With r²SCAN+U, we obtain for the lithium lanthanum molybdenum oxide LiLa2MoO6 (#14) a V/N of 12.6 Å³/atom. Measurements on it find a volume of 12.54 Å³/atom (295 K, diffraction).
Calculations on MoSi2-type Ti2Zn (I4/mmm) with rev-vdW-DF2 yield a V/N of 16.0 Å³/atom.
With r2SCAN meta-GGA, we obtain for cherepanovite (rhodium monoarsenide) a V/N of 15.6 Å³/atom. In the lab, RhAs (Pnma) shows a volume of 15.09 Å³/atom (diffraction).
With r2SCAN meta-GGA, we obtain for TiIn3 intermetallic (#139) a V/N of 21.0 Å³/atom.